PET-OMAD-S+D3(BJ) (machine-learned potential) gives Zr₃SeS₅ (space group R3, #146) (-1% biaxial strain parallel to (0001)) (remark: without LO-TO splitting) a highest phonon wavenumber at q = 0 (without LO–TO splitting) of 344 cm-1.
HSE06 hybrid DFT gives LiScAuAl (space group F-43m, #216) a volume per atom of 16.4 Å3/atom.
r2SCAN+rVV10 predicts that Zr₂PdNiZn₂In₂ (space group P-4m2, #115) has a theoretical band gap of 0.00 eV.
HSE06 hybrid DFT gives Sn₄SiGe₃ (space group R3m, #160) a volume per atom of 28.4 Å3/atom.
r2SCAN meta-GGA gives Cd3Hg2SeTe4 (space group R3m) a lattice constant a of 4.588 angstrom, a unit-cell parameter c of 56.03 angstrom, a ρ_calc of 6.476 g/cm³, a nearest-neighbor distance averaged over all atoms of 2.789 angstrom, a smallest first-neighbour distance of cadmium of 2.740 angstrom and a distance from Cd to its farthest first-shell neighbor of 2.850 angstrom.
MACE-MPA-0 (machine-learned potential) gives Li₂AuCuTe₂ (space group P-6m2, #187) a volume per atom of 22.2 Å3/atom.
r2SCAN meta-GGA gives SrPt₃Cu₂ (space group P6/mmm, #191) (remark: doubtful) a mean density of states in a window of roughly ±0.2 eV centred on EF of 0.494 states/eV per atom.
HSE06 hybrid DFT predicts that ScY₂P (space group R-3m, #166) (remark: doubtful: it includes the strain energy of another functional's geometry) has an enthalpy of formation of -0.74 eV atom⁻¹.
DFT (PBEsol) gives Sn2Si3C4Ge (space group R3m) (at 3 GPa) a volume per atom of 14.1 Å3/atom.
r2SCAN+D3(BJ) predicts that MgZn₂S₂Se (space group I-4m2, #119) has a theoretical Eg^dir of 2.623 eV.
PET-OMat-S (machine-learned potential) predicts that GaAlB₂As₃P (space group Pm, #6) has a longitudinal wave speed cL in a polycrystal of 6.263 km s⁻¹, a transverse sound velocity vt of the polycrystalline aggregate of 3.727 km s⁻¹ and a Debye temperature derived from elastic moduli of 468.5 K.
HSE06 hybrid DFT predicts that tetragonal barium dioxide (space group I4/mmm, #139) (uniaxial strain ∥ [001]: +1.5%, transverse dimensions constant) has a theoretical band gap of 3.79 eV.
PET-MAD-S 1.6 (machine-learned potential) predicts that MgCuTe₂ (space group Amm2, #38) has an enthalpy of formation of -0.38 eV atom⁻¹.
HSE06 hybrid DFT predicts that Ga₂MoWO₈F₂ (space group P-4m2, #115) has a lattice constant a of 6.771 angstrom, a unit-cell parameter c of 4.033 angstrom, a ρ_calc of 5.256 g/cm³, a nearest-neighbor distance averaged over all atoms of 1.806 angstrom, a smallest first-neighbour distance of fluorine of 1.934 angstrom and a distance from F to its farthest first-shell neighbor of 2.099 angstrom.
rVV10 predicts that PtS₂Cl₂ (space group C2/m, #12) (+0.8% uniaxial deformation along [010]) has an elastic strain energy of 0.400 meV/atom and a uniaxial stress (+ tensile, − compressive) of 0.752 GPa.
r2SCAN meta-GGA predicts that α-diplatinum silicide (-1.2% biaxial strain parallel to (100)) (remark: without LO-TO splitting) has a highest phonon wavenumber at q = 0 (without LO–TO splitting) of 342 cm-1.
PET-OMat-S (machine-learned potential) gives Pt₃ZnGa₂ (space group P4/mmm, #123) an enthalpy of formation of -0.52 eV atom⁻¹.
HISS+SOC predicts that GaAl₄N₂P₃ (space group I-4m2, #119) (-1.6% biaxial strain parallel to (001)) has a volume per atom of 15.3 Å3/atom.
BEEF-vdW predicts that CaNiGeH (space group P4/nmm, #129) has a volume per atom of 16.0 Å3/atom. Measurements on it find a volume of 15.52 Å³/atom (diffraction).
PET-MAD-S 1.6 (machine-learned potential) predicts that B4P3Sb (space group Amm2) (+0.75% uniaxial strain along [001]) has an orientation-averaged phonon thermal conductivity at 300 K of 162.5 W m⁻¹ K⁻¹ and a lattice thermal conductivity (κxx + κyy + κzz)/3 at 300 K with one isotope per element of 184.2 W m⁻¹ K⁻¹.
GFN1-xTB (tight binding) predicts that boron nitride (BN) (space group P-6m2, #187) (pressure: 3 GPa) has a volume per atom of 8.2 Å3/atom. Experimentally, BN (F-43m) at ambient pressure has a volume of 5.91 Å³/atom (diffraction).
PET-OMAD-S (machine-learned potential) predicts that Sc₆Sn₂SiTe₃ (space group C2/m, #12) (pressure: 1 GPa) has a volume per atom of 23.5 Å3/atom.
PET-OMAD-S (machine-learned potential) gives CaZn₂Si₂ (space group P6₃/mmc, #194) an enthalpy of formation of -0.12 eV atom⁻¹.
DFT (PBEsol) predicts that TaTiFe4 (space group F-43m) has an enthalpy of formation of -0.29 eV atom⁻¹.
DFT (PBEsol) predicts that Cs₂O₈IBr (space group I-4m2, #119) (+1% biaxial strain parallel to (001)) has a lowest optical phonon frequency at Γ (imaginary shown as negative) of -38.06 cm-1, an ε∞ (isotropic average) of 2.583, a static refractive index n(0) averaged over directions of 1.607 and a birefringence (ne − no) of -0.007.
PET-OMat-S (machine-learned potential) predicts that BaSr₃Li₄Sb₄ (space group C2/m, #12) has a volume per atom of 29.3 Å3/atom.
r2SCAN meta-GGA predicts that InGaAlN3 (space group P63mc) (remark: doubtful: two programs disagree under PBEsol) has a c-axis lattice thermal conductivity at 300 K of 44.86 W m⁻¹ K⁻¹.
PET-OMat-S (machine-learned potential) gives PrCoCuB₂ (space group F222, #22) (remark: doubtful: the cell and its end members may not have kept one structure) a ΔE_mix vs. I4/mmm PrCo₂B₂ and I4/mmm PrCu₂B₂ of 102.1 meV/atom.
DFT (PBEsol) gives cubic diamond (carbon) (+2.4% uniaxial deformation along [111]) a volume per atom of 5.7 Å3/atom. In experiments on unstrained C (Fd-3m), the volume is 5.67 Å³/atom (323 K, diffraction).
SCAN+rVV10 predicts that HfNbSe₂Te₂ (space group P-3m1, #164) has an enthalpy of formation of -0.95 eV atom⁻¹.
HSE06 hybrid DFT predicts that Cd₄HgS₅ (space group I-4m2, #119) has an enthalpy of formation of -0.68 eV atom⁻¹.
DFT-LDA predicts that InGa₃P₄ (space group P3m1, #156) (-3.6% biaxial strain parallel to (10-10)) has a volume per atom of 20.2 Å3/atom.